| compound | space group | method | volume [Å³/atom] | measured |
|---|---|---|---|---|
| monoclinic chromous fluoride (CrF2) | P21/c | r2SCAN | 13.0 | volume = 12.96 Å³/atom (diffraction) |
| monoclinic Ba2B6O9(OH)4 | P21 | HSE06 | 10.0 | volume = 9.86 Å³/atom (296 K, diffraction) |